{"compound": "B2 RuTi", "system": "(110) surface, film thickness 6.5 Å", "method": "GGA-PBEsol", "⟨dNN⟩ [Å]": 2.592, "slab thickness d between the centres of the outermost atoms [Å]": 4.299, "min. internuclear distance [Å]": 2.550}
{"compound": "Ta2PdS6", "space_group": "C2/m", "system": "two-dimensional (2D) nanosheet, 1-layer slab", "method": "WC", "work function φ [eV]": 5.66}
{"compound": "Mo2Se3Te", "space_group": "P3m1", "system": "V_{Se}^0 (site 3 of 3), 24-atom supercell, referenced to the pure elements", "method": "LDA", "remark": "doubtful: it includes the strain energy of another functional's geometry", "defect formation energy [eV]": 3.31}
{"compound": "Y2Bi2Se3Te3", "space_group": "Cm", "system": "sheet, 2 layers", "method": "PBE0@PBE", "theoretical smallest direct gap [eV]": 1.454}
{"compound": "SnPtS2Se2", "space_group": "Pm", "system": "Ga_{Sn}, site fraction 1/4", "method": "PBE+D3(BJ)", "energy of substitution [eV]": 0.19}
{"compound": "Ga3Al3P5As", "space_group": "P3m1", "system": "neutral Ga vacancy (site 3 of 3), 36-atom cell, from the pure elements", "method": "WC", "remark": "doubtful: it includes the strain energy of another functional's geometry", "defect formation energy [eV]": 4.09}
{"compound": "Ni8Al4BiSb3", "space_group": "Cm", "method": "LDA", "volume [Å^3/atom]": 14.2}
{"compound": "Mg3CdZn2O6", "space_group": "P3m1", "system": "V_{Mg}^0 (site 2 of 3), 36-atom supercell, referenced to the pure elements", "method": "SevenNet-l3i5 (machine-learned potential)", "defect formation energy [eV]": 8.03}
{"compound": "InGaS3", "space_group": "Cc", "method": "PET-OMAD-S (machine-learned potential)", "B0 [GPa]": 25}
{"compound": "CaZrAl2Pb2", "space_group": "I4mm", "method": "LDA", "cell length a [Å]": 4.260, "length of lattice vector c [Å]": 14.68, "crystal density [g/cm3]": 7.475, "⟨dNN⟩ [Å]": 2.941, "min. internuclear distance [Å]": 2.920}
{"compound": "Ga6TeSe2S3", "system": "two-dimensional (2D) nanosheet", "method": "HSE06@PBE", "remark": "doubtful", "ionization potential (IP) [eV]": 6.52}
{"compound": "InTeI", "space_group": "P2_1/c", "experimental value": "a = 8.076, b = 7.731, c = 8.407 Å (on the paper's own axes), density 5.07 g/cm³ (monoclinic, experimental density, not X-ray)", "method": "r²SCAN+D3(BJ)", "cell length a [Å]": 8.141, "unit-cell parameter b [Å]": 7.750, "length of lattice vector c [Å]": 8.424, "crystal density [g/cm3]": 5.181, "⟨dNN⟩ [Å]": 2.756, "conventional unit cell angle β [degrees]": 117.0}
{"compound": "NiCuAl", "space_group": "Cm", "system": "(010) surface, film thickness 8.2 Å", "method": "r²SCAN", "work function φ [eV]": 4.27}
{"compound": "Zn3S2Se", "space_group": "P3m1", "method": "GGA-PBEsol", "cell length a [Å]": 3.848, "length of lattice vector c [Å]": 18.91}
{"compound": "boron monoarsenide (BAs)", "space_group": "P-6m2", "system": "Ge_{As} (site 1 of 2), doped with 25% germanium", "method": "rev-vdW-DF2", "theoretical highest occupied to lowest unoccupied eigenvalue gap [eV]": 0.000}
{"compound": "CoPd2Ni", "space_group": "Pmm2", "method": "GGA-PBEsol", "total magnetic moment per atom [μ_B/atom]": 0.80}